Calculated properties

MnWCoNi [Fmmm], +1.5% biaxial strain in the (001) plane / DFT-PBE (remark: doubtful: it includes the strain energy of another functional's geometry) / energy relative to the unstrained cell -16.61 meV/atom
MnP-type AsCr, (100) in-plane biaxial strain of -2.4% / DFT-PBE / volume 15.4 Å³ per atom; vs observed: unstrained AsCr (Pnma): volume 15.57 Å³/atom (diffraction)